Computed values

NbAs2 in #205; DFT (r2SCAN); average volume per atom 21.4 Å^3/atom; vs lab value: NbAs2 (C2/m): volume = 18.01 Å³/atom (295 K, diffraction)
Fe3GeO4 in #121; r²SCAN+rVV10 (remark: not the ground state); average volume per atom 12.7 Å^3/atom
KLaHf2O6 in #38, started as Amm2; MACE-MPA-0 (machine-learned potential); average volume per atom 14.1 Å^3/atom
C11b Cr2Al in #139; r²SCAN+rVV10; average volume per atom 12.2 Å^3/atom